{"formula": "Al5NAs4", "sg": "Cm, #8", "case": "(010) facet, d_slab = 5.8 Å", "xc": "r2SCAN meta-GGA", "IP [eV]": 5.5}
{"formula": "PbSiO3", "sg": "Pm-3m", "xc": "AM05", "cell volume per atom [A^3/atom]": 10, "observed": "PbSiO3 (P2/c): volume 14.93 Å³/atom (diffraction)"}